Simulation summary

Compound; Space group; System; measured; Method; Remark; Result
Cr4FeNaS8; F-43m; transition: Curie; -; HSE06 fit to orders, Monte Carlo; -; Curie temperature by the fit to orders in HSE06 229 K
Rb4NaGeO3N2H3; P-1; gap: HSE06, wavelength: 589, thickness: 500; -; r2SCAN with independent particles and HSE06's gap; -; "spread of the onset of absorption between polarisations 1.00 eV; absorption coefficient at 589 nm 0.00 per μm; limiting solar efficiency of a film 500 nm thick 1.4 %; electronic permittivity by independent particles 2.72; Abbe number 25.4"
(001)-oriented WMgNa4O6 surface; Fdd2; -; -; r2SCAN+rVV10; may be polar; surface energy 1.28 J/m2
InPtS4; P2/m; -; -; r2SCAN+rVV10; -; volume 20.4 Å³/atom
BaTeO2(SO4); P21/c; -; -; r2SCAN; -; volume 16.0 Å³/atom
ScTeI7; P63/mmc; -; -; r2SCAN+rVV10; -; volume 43.9 Å³/atom
Ru5Ti2B3; Pnma; -; -; r2SCAN; -; volume 11.8 Å³/atom
CoF3; I4/mcm; -; -; r2SCAN+U; -; theoretical least direct gap 2.45 eV
In3Ru2La3; C2/m; -; -; r2SCAN; -; "density 7.75 g/cm³; energy above competing phases -36 meV/atom; cohesive energy 4.49 eV/atom; states at Fermi level 0.48 per eV per atom"
Tc2SBr2Cl4; C2/m; (10-1) surface; -; r2SCAN+rVV10; -; surface energy 0.19 J/m2
SbAsSe4; Cm; -; -; r2SCAN+rVV10; -; "density 5.17 g/cm³; energy above competing phases 39 meV/atom; cohesive energy 2.92 eV/atom"
Ti2W3B6; I41md; -; -; r2SCAN; -; formation energy -0.73 eV/atom
PdNiF4; P21/c; -; -; r2SCAN+U; -; formation energy -1.84 eV/atom
Hf3WN6; Ia-3; no spin; -; r2SCAN; -; volume 12.2 Å³/atom
Cu2SrF6; P21/m; -; -; the learned potential PET-MAD, at its own relaxed structure and not DFT's; -; "volume in a learned potential, at its own relaxed structure 13.86 Å³ per atom; formation energy in a learned potential, at its own relaxed structures -2.517 eV per atom; energy above rivals in a learned potential, at its own relaxed structures 39 meV per atom"
Ni2La5As; P21/m; -; -; r2SCAN; -; volume 27.5 Å³/atom
Al3BiO6; Pcca; -; -; r2SCAN+rVV10; -; volume 10.3 Å³/atom
InFeCuO4; P2/m; -; -; r2SCAN+U+rVV10; -; "largest atomic moment 3.79 μB; magnetisation 0.00 T; lead of parallel spins over the best other order -65 meV per magnetic atom"
Cr2TaC2P; P63/mmc; double counting: fixed, bands: r2scan, kelvin: 600; -; r2SCAN+DMFT at 600 K with a fixed double counting; -; magnetic ions' share of the states at the poorer edge of the gap by DMFT, taken as 0 if there is no gap or a wide band sets it 0.00 %
LaYTiO5; Pnma; -; -; r2SCAN; -; "density 5.12 g/cm³; energy above competing phases 13 meV/atom; cohesive energy 7.07 eV/atom"
CrHf3N5; C2/m; -; -; r2SCAN; -; "largest atomic moment 2.35 μB; magnetisation 0.00 T; lead of parallel spins over the best other order -99 meV per magnetic atom"
Ni3CoScAs4; P21/c; -; -; r2SCAN+rVV10; -; theoretical band gap 0.00 eV
antiperovskite BiCa3N; Pm-3m; -; -; r2SCAN+rVV10; -; "density 4.95 g/cm³; cohesive energy 4.05 eV/atom"
In2Y3; P4/mbm; -; -; the RPA on formation and cohesion (on r2SCAN's orbitals); -; cohesive energy by the RPA 4.00 eV per atom
Sc2IrO5; P1; -; -; r2SCAN; -; "largest atomic moment 0.29 μB; magnetisation 0.00 T; size of the spin polarisation at Fermi level 0.00 %; lead of parallel spins over the best other order -4 meV per magnetic atom"
WSc2Te5; P-1; -; -; r2SCAN+rVV10; -; volume 29.1 Å³/atom
RhMnLaO4; P21/c; -; -; r2SCAN+U; -; volume 12.4 Å³/atom
(001)-oriented Co9Si4B2 surface; I-42m; -; -; r2SCAN; -; surface energy 2.14 J/m2
SnPd; P213; NSP calculation; SnPd (Pnma): volume = 18.74 Å³/atom (diffraction); r2SCAN; -; volume 18.7 Å³/atom
TaAu2F3; C2/c; -; -; r2SCAN; -; "density 10.82 g/cm³; energy above competing phases 61 meV/atom; cohesive energy 4.95 eV/atom; states at Fermi level 0.25 per eV per atom"
(101)-oriented PdRhFe2 surface; I4/mmm; -; -; r2SCAN; -; surface energy 2.11 J/m2
B2 PdBe; Pm-3m; -; -; r2SCAN; -; formation energy -0.58 eV/atom